[r2SCAN meta-GGA] calcium lutetium germanide Ca₃Lu₂Ge₃ in P6₃/mcm, #193: theoretical band gap E_g = 0.00 eV
[an optimally tuned hybrid with spin-orbit coupling] Hf₂As₄O₁₃F₂ in C2, #5: theoretical band gap E_g = 8.11 eV
[r2SCANh] NaAu(CN)₂ in R3̄m, #166: theoretical band gap E_g = 3.14 eV
[HSE06 hybrid DFT] potassium magnesium zirconium sulfide K₂MgZrS₄ in P2/m, #10: theoretical band gap E_g = 2.09 eV
[HSE06 hybrid DFT] BaSrBiScO₆ in F4̄3m, #216: theoretical band gap E_g = 3.65 eV
[HSE06 hybrid DFT] LiAsSe2 in Cc: theoretical band gap E_g = 0.90 eV [experiment: band gap 1.11 eV (powder)]
[r2SCAN meta-GGA] gadolinium platinum germanide GdPtGe in Pnma, #62: theoretical band gap E_g = 0.00 eV
[HSE06 hybrid DFT] BaLa2O4 in Fd-3m: theoretical band gap E_g = 4.86 eV
[HSE06 hybrid DFT] pyrite-type NiAs2 in Pa-3: theoretical band gap E_g = 0.00 eV [experiment: NiAs2 (β, rammelsbergite, marcasite type, Pnnm): band gap 0.05 eV (ceramic, thermal gap, approximate, from data at 400-500 K, resistivity vs temperature)]
[r2SCAN meta-GGA] Ti₇Nb₉ intermetallic in P4̄3m, #215: theoretical band gap E_g = 0.00 eV
[DFT (PBE)] Fe₄Sb₃S₅ in P1, #1: theoretical band gap E_g = 0.00 eV
[HSEsol] ordered Li₂Ba₀.₅Sr₀.₅Te₂ in P2/m, #10: theoretical band gap E_g = 2.83 eV
[r2SCAN+rVV10] orthorhombic BaSi2 in Pnma: theoretical band gap E_g = 0.96 eV [experiment: band gap 1.3 eV (orthorhombic BaSi2 type, 300 K, indirect)]
[HSE06 hybrid DFT] boron phosphate in Pc, #7: theoretical band gap E_g = 9.09 eV
[HSE06 hybrid DFT] K3AlF6 in I4/m: theoretical band gap E_g = 8.70 eV
[r2SCAN+U] cesium iron oxide CsFeO₄ in P1̄, #2: theoretical band gap E_g = 0.93 eV